DFT results

At the r2SCAN+rVV10 level, a (001)-oriented surface of Cs2MgTe2 (P-4m2, no. 115) shows a specific surface energy of 0.17 J m-2.

At the r2SCAN+rVV10 level, TiCu4As2P2 (P2/m) shows an enthalpy of formation of -0.21 eV/atom.

At the r²SCAN level, tetragonal molybdenum nickel boride shows a volume per atom of 10.3 Å^3/atom. When Mo2NiB2 (Immm) is measured, the volume is 10.23 Å³/atom (diffraction).

At the r²SCAN level, BiVO4 (Pbcn) shows a bulk modulus B_0 of 89 GPa. Measurements on BiVO4 (C2/c) find a bulk modulus of 150 GPa.